DFT results

| formula | space group | method | result | measured |
|---|---|---|---|---|
| AlB2-type CrB2 | P6/mmm | MS2 | isotropic shear modulus 218 GPa; isotropic Young's modulus 506 GPa; isotropic Poisson's ratio 0.163; elastic constant C11 661 GPa; elastic constant C12 98.2 GPa; elastic constant C13 86.4 GPa | shear modulus = 175 GPa (single crystal, 300 K, rectangular parallelepiped resonance), Young's modulus = 540 GPa, Poisson's ratio = 0.207 (300 K, Hill average of measured elastic constants), C11 = 583.7 GPa (single crystal, 300 K, rectangular parallelepiped resonance), C12 = 117.3 GPa (single crystal, 300 K, rectangular parallelepiped resonance), C13 = 119.7 GPa (single crystal, 300 K, rectangular parallelepiped resonance) |
| NaCl-type calcium monotelluride | - | r2SCAN | isotropic shear modulus 26.3 GPa; isotropic Young's modulus 64.7 GPa; elastic constant C11 89.4 GPa; elastic constant C33 89.4 GPa | - |